According to hybrid DFT (HSE06), GaO (space group P21/m) has a volume per atom of 12 Å³/atom.

According to hybrid DFT (HSE06), B2SbAs (space group I-42d) has a volume per atom of 16 Å³/atom.

At the r²SCAN+U level, CoRb₂Cl₆ (space group Fm3̄m, no. 225) shows a volume per atom of 26 Å³/atom.

At the r²SCAN+rVV10 level, Na₂Cs₃Cl₅ (space group P4̄m2, no. 115) shows a volume per atom of 32 Å³/atom.

At the DFT (r2SCAN) level, TaOsNa₂O₆ (space group P2₁/c, no. 14) shows a volume per atom of 11 Å³/atom.

According to DFT-PBE, V₄ZrN₅ (space group R3̄m, no. 166) (no spin) has a volume per atom of 9 Å³/atom.

At the DFT (r2SCAN) level, Hf₄N₅ (space group I4/m, no. 87) shows a volume per atom of 13 Å³/atom.

Measurements on EuAsO4 (I41/amd) find a volume of 13.62 Å³/atom (295 K, diffraction). According to r²SCAN+rVV10, EuAsO₄ (space group I4₁/amd, no. 141) has a volume per atom of 14 Å³/atom.